Calculated properties

Task: estimate the BEEF-vdW result for As3 Ga2 In2 P1 (#216).
Answer: average volume per atom 26.3 Å3/atom

Q: What does OFR2 give for Ga1 Nb15 (#221)?
A: The density of states N(E) averaged over approximately EF ± 0.4 eV is 1.159 states/eV per atom.

Task: estimate the revPBE0 result for Ag1 S8 Sc5 (#216) (biaxially strained by +0.5% in the (111) plane).
Answer: computed smallest valence-to-conduction band gap at the same k-point 3.191 eV

Q: What does PBEsol give for Ir1 Mn1 Pt6 (#139)?
A: The average volume per atom is 14.7 Å3/atom.

Task: estimate the Stillinger-Weber (force field) result for hexagonal ZnTe (#186).
Answer: average volume per atom 28.4 Å3/atom
In experiments on it, the volume is 27.59 Å³/atom (diffraction).

Task: estimate the MVS result for GeCl2Br2 (C2/c).
Answer: computed band gap Eg 4.52 eV

Task: estimate the HSE06 result for Hg1 S1 Se1 Zn1 (#10) (remark: doubtful: it includes the strain energy of another functional's geometry).
Answer: ΔHf -0.23 eV/atom

Q: What does PBEsol give for Ni2 W1 Zn3 (#123)?
A: The elastic modulus C33 is 214.6 GPa, the elastic modulus C44 is 117.0 GPa, the Poisson's ratio from the Hill-averaged bulk and shear moduli is 0.326, the polycrystalline longitudinal elastic wave velocity vl is 5.075 km s⁻¹, the polycrystalline transverse sound velocity is 2.580 km s⁻¹ and the Debye temperature derived from elastic moduli is 371.0 K.

Q: What does PBEsol give for Mn2Fe2Co3 (Cm)?
A: The density of states N(E) averaged over approximately EF ± 0.2 eV is 1.377 states/eV per atom, the spin polarisation near the Fermi level is 4.73 % and the largest local spin magnetic moment μ_spin is 2.277 Bohr magnetons.

Task: estimate the BEEF-vdW result for Ge2 Ni1 Si2 Zr3 (#25).
Answer: density of states N(E) averaged over approximately EF ± 0.2 eV 0.405 states/eV per atom

Q: What does rev-vdW-DF2 give for Br4 S1 W1 (#2)?
A: The absorption edge at α = 10 μm⁻¹ is 1.406 eV, the reflectance (589 nm) is 28.66 %, the index of refraction at 589 nm is 2.911, the k at 589 nm is 1.013, the index of refraction at 193 nm is 1.834 and the k at 193 nm is 1.236.

Task: estimate the AM05 result for Cr1 P1 Pt5 (#123) (parallel spin alignment).
Answer: average volume per atom 14.7 Å3/atom

Task: estimate the PET-OMat-S (machine-learned potential) result for Ca2 Ge1 Sn1 Zn2 (#187) (remark: without LO-TO splitting).
Answer: maximum zone-center phonon frequency (no LO-TO splitting) 219 1/cm

Task: estimate the LDA result for Cr1 N6 Nb1 W4 (#187) (ferromagnetic).
Answer: net magnetization 0.14 μB/atom

Task: estimate the LDA result for K1 S2 Sc1 (#194) (remark: without LO-TO splitting).
Answer: maximum zone-center phonon frequency (no LO-TO splitting) 375 1/cm

Task: estimate the OFR2 result for CeRu2As2 (I4/mmm) (on the lattice of CeRu2P2).
Answer: density of states N(E) averaged over approximately EF ± 0.2 eV 0.850 states/eV per atom

Task: estimate the non-SCC DFTB+LJ (tight binding) result for C10H12N2 (#14) (at 2 GPa) (remark: doubtful).
Answer: hole effective mass mh* harmonically averaged over directions 8.449 m_e

Q: What does r²SCAN give for Ge1 Na2 Sn1 Zn2 (#187) (lattice fixed to that of Sr2Zn2GeSn)?
A: The elastic modulus C33 is 4.12 GPa, the elastic modulus C44 is 6.55 GPa, the Poisson's ratio from the Hill-averaged bulk and shear moduli is 0.297, the polycrystalline longitudinal elastic wave velocity vl is 2.347 km s⁻¹, the polycrystalline transverse sound velocity is 1.260 km s⁻¹ and the Debye temperature derived from elastic moduli is 140.7 K.

Q: What does PBEsol+D3 give for As2 Te1 Zn1 (#160)?
A: The hole effective mass mh* harmonically averaged over directions is 0.226 m_e, the G_VRH is 22.96 GPa, the Hill Young's modulus EH is 60.87 GPa, the elastic modulus C11 is 87.92 GPa and the elastic modulus C12 is 44.70 GPa.

Task: estimate the PBEsol result for Cr1 F6 Pb1 (#139) (lattice fixed to that of PbMoF6).
Answer: computed band gap Eg 0.00 eV

Q: What does GLLB-SC give for I2 K1 Tl1 (#166) (at 8 GPa)?
A: The hole effective mass mh* harmonically averaged over directions is 0.591 m_e.

Q: What does HSE06+D3(BJ) give for Br6 C18 (#43)?
A: The lowest q = 0 optical phonon frequency ν_opt (minus sign if imaginary) is 14.19 1/cm.

Q: What does r²SCAN give for Ge5Si7C4 (Pm) (+1% uniaxial strain along [001])?
A: The lattice parameter along the a axis is 7.085 Å, the lattice parameter b is 3.505 Å, the lattice parameter c is 10.70 Å, the ρ_calc is 4.030 g cm⁻³, the mean nearest-neighbour (NN) spacing is 2.079 Å and the minimum first-shell distance around Ge is 2.012 Å.

Q: What does HSE06 give for AgScSe2 (P3m1) (on the lattice of AgAlSe2)?
A: The mean nearest-neighbour (NN) spacing is 2.554 Å and the mean bond length between the Sc site and its 6 nearest neighbours is 2.636 Å.

Task: estimate the LDA+U+SOC result for Eu1 Mg5 (#65) (remark: not the ground state).
Answer: computed band gap Eg 0.00 eV

Task: estimate the PET-OMat-S (machine-learned potential) result for Ag2 Pd3 Sb1 (#65).
Answer: lowest q = 0 optical phonon frequency ν_opt (minus sign if imaginary) 77.43 1/cm

Q: What does EAM (force field) give for Al4Ni3Ag (P-4m2)?
A: The average volume per atom is 14.9 Å3/atom.

Task: estimate the PBEsol result for In2 Na1 Ni2 (#12) (lattice fixed to that of SrNi2In2).
Answer: Debye temperature derived from elastic moduli 219.7 K

Task: estimate the PBEsol result for Hf4 Ru3 Zn1 (#123) (remark: without LO-TO splitting).
Answer: maximum zone-center phonon frequency (no LO-TO splitting) 206 1/cm

Task: estimate the r²SCAN result for Ag1 Cu7 O4 (#12).
Answer: ΔHf -0.48 eV/atom

Q: What does SevenNet-l3i5 (machine-learned potential) give for Bi2 Br1 Cl1 O8 Sb4 (#139)?
A: The ΔHf is -1.22 eV/atom.

Q: What does r²SCAN give for Pb4 Si3 Sn5 (#156)?
A: The average volume per atom is 33.1 Å3/atom.